Simulation summary

- SrCaSnPbTe4 (space group P2/m), uniaxial [010] strain of +3%: WC computed band gap Eg 1.1 eV
- Cu2ZrO3 (space group P21/m): DD-RSH-CAM computed band gap Eg 3.5 eV
- BWO (space group Aea2), biaxial ε∥ = +1%, (100) plane: DD-RSH-CAM computed band gap Eg 4.3 eV
- GaAlPSb (space group Pmc21), fixed GaAlAsSb cell: SCAN computed band gap Eg 0.3 eV
- Mg2La2Sb2N (space group I4/mmm): r2SCAN meta-GGA computed band gap Eg 0.0 eV
- CeFe2Al3 (space group P6/mmm): r²SCAN+SOC (remark: doubtful) computed band gap Eg 0.0 eV
- HfZrSe10 (space group Amm2), biaxial ε∥ = -2.4%, (001) plane: r²SCAN+rVV10 computed band gap Eg 0.0 eV
- 8H-carborundum: HSE06 hybrid DFT computed band gap Eg 2.7 eV [expt.: band gap = 2.8 eV (8-layer polytype, optical)]